Cd2Zn4Se4STe (P1)
functional: r²SCAN
computed band gap: 1.63 eV

ZrCu2Hg (Fm-3m)
functional: mBEEF
volume: 15.8 Å³ per atom

Pb₂CdSe₂Te (P3m1)
functional: HSE06
density: 7.804 g/cm³
mean distance to the nearest neighbour: 3.008 Å
lattice constant a: 4.339 Å
lattice constant c: 10.60 Å
mean distance from the Cd site to its 6 nearest neighbours: 2.970 Å

K2Te (Fm-3m), +4.5% uniaxial strain along [001]
functional: GGA-PBEsol
volume: 45.2 Å³ per atom
experiment: unstrained K2Te (Fm-3m): volume = 45.15 Å³/atom (diffraction)

MoCu₄Al (Cmmm)
functional: GGA-PBEsol
density of states within about 0.2 eV of the Fermi level: 0.514 states/eV per atom
shear modulus (Hill average): 61.51 GPa
Young's modulus (Hill average): 164.9 GPa
Drude plasma energy (mean over directions): 4.188 eV
resistivity times mean free path, ρλ (mean over directions): 12.24 10⁻¹⁶ Ω m²
Poisson's ratio (Hill average): 0.341

ScHf₂B₆ (P6/mmm)
functional: r2SCAN-L
volume: 9.9 Å³ per atom

Sr2SbAs5 (Cm)
functional: HISS
volume: 27.0 Å³ per atom

K₂Na₂GeO₄ (C2/m)
functional: evGW0@r2SCAN
computed band gap: 2.35 eV

CdZn₃S₄ (Amm2)
functional: r2SCAN+D3(BJ)
formation energy: -0.96 eV per atom

SrMgSF₂ (P4mm)
functional: GGA-PBEsol
computed band gap: 3.28 eV

Li₂PbGeS₃Se (Cm)
functional: GGA-PBEsol
volume: 21.0 Å³ per atom

SrNbSbO₆ (P312)
functional: GGA-PBEsol
volume: 14.5 Å³ per atom

CaZn3O4 (Amm2)
functional: GGA-PBEsol
shear modulus (Hill average): 23.84 GPa
Young's modulus (Hill average): 66.74 GPa
Poisson's ratio (Hill average): 0.400
longitudinal speed of sound in a polycrystal: 5.562 km/s
transverse speed of sound in a polycrystal: 2.274 km/s

MgTaN2 (R-3m)
functional: PET-MAD-S 1.6 (machine-learned potential)
remark: without LO-TO splitting
highest zone-center phonon frequency: 685 cm⁻¹

Ca₂AuZn₂ (Immm)
functional: GGA-PBEsol
resistivity at 300 K: 18.2 μΩ cm

MoWReS₅Te (Cm)
functional: r2SCAN+D3(BJ)
mean distance from Mo to its 6 nearest neighbours: 2.467 Å
mean distance from W to its 6 nearest neighbours: 2.410 Å